Benchmark for C18H24I2 (P-1)

Volume: calculated: r²SCAN+rVV10 8.52 Å³/atom | experiment: 8.71 Å³/atom (100 K, diffraction)